Calculated properties

Within PET-OMAD-S (machine-learned potential), AlGaLu$_{2}$O$_{12}$W$_{2}$ (P-3) (remark: without LO-TO splitting) is found to have an ω$_{max}$(Γ) of 948 cm^-1.
GeSn$_{3}$V$_{4}$ (P-43m) was studied in r²SCAN+rVV10 (remark: not the ground state), where its mean atomic volume equals 29 Å^3/atom.
CaCl$_{2}$Cs$_{2}$I$_{2}$ (I4/mmm) was studied in r²SCAN+D3(BJ), where its mean atomic volume equals 46 Å^3/atom.
indium niobate (InNbO$_{4}$) (P2$_{1}$2$_{1}$2) was studied in evGW0@r²SCAN, where its computed band gap equals 3.9 eV.
Within optB88-vdW, dihafnium sulfide (Hf$_{2}$S) (P-3m1) is found to have a mean density of states in a window of roughly ±0.2 eV centred on E$_{F}$ of 0.267 states/eV per atom and an avg. Fermi velocity v$_{F}$ of 4.864 10⁵ m/s.
Within PET-OMAD-S (machine-learned potential), cupric oxide (CuO) (I4$_{1}$/a) is found to have a mean atomic volume of 10 Å^3/atom. In experiments on CuO (C2/c), the volume is 9.85 Å³/atom (diffraction).
Within r2SCAN, GeMgS$_{4}$Zn (I-4) is found to have a static dielectric constant ε$_{0}$ of 8.
WRuAl2 (Ama2) was studied in AM05, where its computed band gap equals 0.0 eV.
HgCdSe2 (Cm) (on the lattice of HgCdS2) was studied in Stillinger-Weber (force field), where its min. optical phonon freq. at Γ (imag. as negative) equals 53.89 cm^-1.
the sodium calcium lanthanum fluoride NaCaLaF$_{6}$ (P3) (ε$_{biax}$ = -3% in the (0001) plane) was studied in LDA, where its energy relative to the unstrained structure equals 10.92 meV atom⁻¹ and its avg. in-plane stress (+ = tension) equals -4.399 GPa.
Within r²SCAN+rVV10, CaF2-type cobalt disilicide is found to have a mean atomic volume of 12 Å^3/atom. Experiment gives it a volume of 12.87 Å³/atom (diffraction).
Within PBEsol, CsHSe (R3m) is found to have a compression modulus of 10 GPa.
Mg$_{3}$STe$_{4}$Zn$_{2}$ (Cm) was studied in PET-MAD-S 1.6 (machine-learned potential) (remark: without LO-TO splitting), where its ω$_{max}$(Γ) equals 323 cm^-1.
Within r2SCAN, the Ag-Pd-Al compound Ag$_{2}$Pd$_{2}$Al$_{3}$ (Imm2) is found to have an average nearest-neighbor distance around Pd (CN = 12) of 2.824 Å.
Within LDA, BiLi$_{2}$Mg$_{2}$Sb (P4mm) is found to have a mean atomic volume of 23 Å^3/atom.
CSi$_{7}$Sn$_{2}$ (R3m) (ε$_{biax}$ = +0.75% in the (0001) plane) was studied in r2SCAN, where its mean density of states in a window of roughly ±0.2 eV centred on E$_{F}$ equals 0.076 states/eV per atom, its energy relative to the unstrained structure equals 1.341 meV atom⁻¹ and its avg. in-plane stress (+ = tension) equals 1.450 GPa.
the Ti-W compound Ti$_{2}$W$_{3}$ (R-3m) (ε$_{biax}$ = +3% in the (0001) plane) was studied in HSE06, where its mean atomic volume equals 16 Å^3/atom.
Within PBEsol, the Li-Zr compound LiZr$_{3}$ (Cmcm) is found to have a ΔE$_{f}$ of 0.2 eV atom⁻¹.
the La-Rh-Ga compound LaRhGa$_{3}$ (Fmm2) was studied in HISS, where its mean atomic volume equals 20 Å^3/atom.
Within HSE06, Ag2CdTiS2Te2 (Fmm2) is found to have a computed band gap of 0.8 eV.
Within PET-OMat-S+D3(BJ) (machine-learned potential), AsBrS (P-1) (at 2 GPa) is found to have a mean atomic volume of 23 Å^3/atom.
Within r²SCAN-L, the Hf-Zr-Ag compound Hf$_{2}$ZrAg (P4/mmm) is found to have a mean atomic volume of 21 Å^3/atom.
Within HSE06, HfAu4Ga (Cmmm) is found to have a computed band gap of 0.0 eV.
the titanium vanadium germanide TiVGe (Pmmn) was studied in r2SCAN, where its mean atomic volume equals 15 Å^3/atom.